Simulation summary

Formula & Space group & System & Theory & Remark & Mean atomic volume [Å³/atom] & experiment \\
\hline
Ge$_2$SSe$_3$ & Cm & -3.6% biaxial strain in the (001) plane & HSE06+D3(BJ) & - & 25 & - \\
chalcostibite CuSbS$_2$ & - & -1.6% biaxial strain in the (001) plane & r2SCAN+D3(BJ)-ATM & - & 20 & unstrained CuSbS2 (Pnma): volume = 20.69 Å³/atom (diffraction) \\
CdZn$_2$S$_3$ & Cc & - & LDA & - & 20 & - \\
B2 NiMn & - & +3% uniaxial strain along [111] & MEAM (force field) & - & 12 & unstrained NiMn (Pm-3m): volume = 13.23 Å³/atom (diffraction) \\
Pd3Pt3Ag2 & C2/m & - & BEEF-vdW & - & 16 & - \\
AuCu & Pm$\bar{3}$m & - & r2SCAN & - & 15 & AuCu (P4/mmm): volume = 14.39 Å³/atom (diffraction) \\
GaAl$_3$As$_3$Sb & Cm & - & WC & - & 25 & - \\
Ga2Al5As4Sb3 & R3m & - & LC-ωPBE & - & 24 & - \\
K2BaTa2O7 & I4/mmm & at 8 GPa & MACE-MPA-0 (machine-learned potential) & - & 14 & - \\
CoPdGe2Si2 & R-3m & - & r2SCAN & - & 15 & - \\
Ge$_2$In$_2$S$_5$ & P$\bar{3}$m1 & - & LDA & - & 20 & - \\
ThSi2-type YSi2 & I41/amd & -3% uniaxial strain along [100] & HSE06 & - & 19 & unstrained YSi2 (P6/mmm): volume = 17.71 Å³/atom (diffraction) \\
BaHgIn$_3$ & I$\bar{4}$m2 & - & r2SCAN & - & 30 & - \\
Cd$_2$Hg$_4$STe$_5$ & P3m1 & - & r2SCAN+SOC & - & 34 & - \\
HfTaPdSi$_2$ & Cm & - & PBEsol & - & 15 & - \\
Cs2NaAsBr6 & Fm-3m & - & LDA & - & 31 & - \\
BaB$_2$ZrS$_3$O$_3$ & P1 & - & WC & - & 17 & - \\
Ag$_3$PO$_4$ & P$\bar{3}$m1 & - & r2SCAN & - & 14 & Ag3PO4 (P-43n): volume = 13.68 Å³/atom (diffraction) \\
Nb$_2$Zr$_4$B$_3$C & C2 & - & WC & - & 15 & - \\
Al$_3$In$_3$SbAs$_5$ & Cm & - & BEEF-vdW & - & 29 & - \\
MgHfZnGa & Pmmm & +2.25% biaxial strain in the (010) plane & HSE06 & - & 18 & - \\
Sr$_2$SnO$_4$ & P2$_1$/m & - & PBEsol & - & 18 & - \\
Cs$_2$AuCl & Cmcm & +2.4% biaxial strain in the (001) plane & BEEF-vdW & doubtful: it relaxed to a cell whose proportions differ from the given one's by over 8% & 49 & - \\
BSe & R$\bar{3}$m & - & rev-vdW-DF2 & doubtful: the cell may not be fully relaxed & 16 & - \\
InAl2GaAsSb3 & Pm & - & r2SCAN & - & 29 & - \\
CoTe & P6$_3$/mmc & - & MS-PBEl & - & 17 & - \\
Cu$_2$HgPbS$_4$ & I$\bar{4}$2m & -1% biaxial strain in the (001) plane & r2SCAN+rVV10 & - & 22 & - \\
Pb2ZnSnSe4 & P2/m & - & PBEsol & - & 25 & - \\
BiGaO$_6$W & P312 & - & r2SCAN & - & 13 & - \\
KTlSeS & Ima2 & - & MS-B86bl & - & 30 & - \\
CoPt$_2$Ni & P2/m & -1.2% biaxial strain in the (001) plane & SevenNet-l3i5 (machine-learned potential) & - & 13 & - \\
GaAlNP & R3m & +0.5% biaxial strain in the (0001) plane & PBEsol & - & 16 & - \\